r2SCAN+D3(BJ)-ATM run on YHSe₂, neutral vacancy on the selenium sublattice (4-fold site) in a sheet, periodic cell with 32 atoms (remark: doubtful) finished: CBM depth below vacuum = 4.1 eV
DFT (r2SCAN) run on HoCr₆Ge₆ (P6/mmm), germanium-site silicon (site 2 of 3), doped with 16.7% silicon finished: electronic DOS in a window of about ±0.4 eV centered on the Fermi energy = 0.726 states/eV per atom, spin polarization near E_F = -8.95 %, net magnetic moment of the simulation cell (spin only) = 3.8 Bohr magnetons, maximum site-projected spin moment = 3.854 Bohr magnetons
hybrid DFT (HSE06) run on Ga₂AlN₂P (P3m1), neutral vacancy on the gallium sublattice (next to 1 N), periodic cell with 24 atoms finished: electronic DOS in a window of about ±0.4 eV centered on the Fermi energy = 0.103 states/eV per atom
HSEsol run on Ti₄N₃ (I4/mmm), nitrogen-site carbon (site 2 of 2), doped with 16.7% carbon finished: electronic DOS in a window of about ±0.4 eV centered on the Fermi energy = 0.417 states/eV per atom
DFT (r2SCAN) run on ZrCu₂Si₂ (I4/mmm), (100) surface, film 11.2 angstroms in thickness finished: γ_surf = 1.8 J/m2
DFT (LDA) run on HgPbO3 (R-3), (11-20) surface, 5.8 Å film finished: CBM depth below vacuum = 6.4 eV
BEEF-vdW run on Ba₂SO (P-4m2) finished: K_0 = 34 GPa
vdW-DF3-opt2 run on Zr₂CoNiBi₂ (P-4m2) finished: electronic DOS in a window of about ±0.4 eV centered on the Fermi energy = 0.518 states/eV per atom
DFT (r2SCAN) run on Ti₂Rh₄NiPd (Cmmm) finished: electronic DOS in a window of about ±0.4 eV centered on the Fermi energy = 0.849 states/eV per atom, formation energy referenced to the P4/mmm phases of TiRh₂Ni and TiRh₂Pd = 3.798 meV/atom
N12 run on Mn3B4 (Immm) finished: electronic DOS in a window of about ±0.2 eV centered on the Fermi energy = 0.631 states/eV per atom, spin polarization near E_F = 17.13 %, maximum site-projected spin moment = 1.883 Bohr magnetons [expt.: ordered moment 2.92 μB (for Mn, the larger of two Mn sites' saturated moments, by neutron diffraction)]
DFT (r2SCAN) run on LiBaGaP₂ (C2/m) finished: E_form = -0.9 eV/atom
DFT (r2SCAN) run on Mn4NiAuN2 (P-6m2), (11-20) surface, 5.6 Å film (remark: doubtful) finished: work function = 4.0 eV
DFT-PBEsol run on VMnNi₁₄ (P4/mmm), neutral hydrogen at an interstitial site, periodic cell with 32 atoms finished: electronic DOS in a window of about ±0.4 eV centered on the Fermi energy = 1.388 states/eV per atom, spin polarization near E_F = -20.95 %, net magnetic moment of the simulation cell (spin only) = 13.61 Bohr magnetons, maximum site-projected spin moment = 2.812 Bohr magnetons
hybrid DFT (HSE06) run on MgZr₆N (P-1) finished: electronic DOS in a window of about ±0.4 eV centered on the Fermi energy = 0.654 states/eV per atom
N12 run on ordered Sn₀.₁₂₅Ge₀.₁₂₅Si₀.₇₅ (P3m1), germanium-site arsenic, 1 in every 4 substituted (remark: doubtful: it includes the strain energy of another functional's geometry) finished: substitutional energy = 0.4 eV
DFT-PBEsol run on Ti₄TaGe₃ (I4/mcm) finished: electronic DOS in a window of about ±0.4 eV centered on the Fermi energy = 0.841 states/eV per atom
DFT (r2SCAN) run on CrGe (P6/mmm), (10-10) surface, 5.7 Å film (remark: doubtful) finished: γ_surf = 1.3 J/m2
hybrid DFT (HSE06) run on ScNi₂Pt₂Au (Imm2) finished: electronic DOS in a window of about ±0.4 eV centered on the Fermi energy = 0.454 states/eV per atom
WC run on Sc6Ru5Ag (Immm), (001) surface, 20.2 Å film (remark: doubtful: it includes the strain energy of another functional's geometry) finished: γ_surf = 2.3 J/m2
hybrid DFT (HSE06) run on PtPdAl (Pnma), neutral vacancy on the aluminum sublattice, periodic cell with 24 atoms finished: electronic DOS in a window of about ±0.4 eV centered on the Fermi energy = 0.285 states/eV per atom
optB88-vdW run on Y₆GaSn₂ (P-62m) finished: electronic DOS in a window of about ±0.2 eV centered on the Fermi energy = 1.669 states/eV per atom
r2SCAN+D3(BJ) run on ordered Hf₀.₅Ti₀.₅SSe (C2/m), sheet, 1L nanosheet finished: E_form = -1.5 eV/atom
DFT-PBEsol run on ordered Ag₄Al₁.₅Ga₁.₅ (Pm) finished: E_form = 0.0 eV/atom
r2SCAN+rVV10 run on Ti₂Se₃ (P2₁/m) (remark: doubtful: the average over energy may be far from the value at the Fermi level itself, and can even change the other way) finished: electronic DOS in a window of about ±0.4 eV centered on the Fermi energy = 0.632 states/eV per atom
HSE12 run on TaNb₂, (001) film, thickness: approx. 10 Å finished: electronic DOS in a window of about ±0.2 eV centered on the Fermi energy = 0.571 states/eV per atom
SevenNet-l3i5 (machine-learned potential) run on Ir₂CuO₆ (P4₂/mnm) finished: E_form = -0.7 eV/atom
DFT-PBEsol run on NbRuGe (P-6m2), (11-20) surface, film 4.2 angstroms in thickness finished: work function = 4.6 eV
DFT-PBEsol run on Ba₂Cu₃BiO₆ (P4/mmm) finished: E_form = -1.5 eV/atom
optB86b-vdW run on ordered NiSe₀.₅S₁.₅, selenium-site tellurium in a sheet, 1 in every 6 substituted (remark: doubtful) finished: CBM depth below vacuum = 5.2 eV
r2SCAN-L run on double perovskite Ca₂CoTeO₆, neutral calcium on the cobalt site, pure-element reservoirs, 40-atom supercell (remark: doubtful: it includes the strain energy of another functional's geometry) finished: E_f = -4.4 eV
DFT (r2SCAN) run on Co₃GaGe₂ (P6/mmm), neutral vacancy on the germanium sublattice, pure-element reservoirs, 36-atom supercell finished: E_f = 2.0 eV
DFT (LDA) run on ZrSnO₄ (I-4m2), (100) surface, film 9.9 angstroms in thickness finished: CBM depth below vacuum = 4.3 eV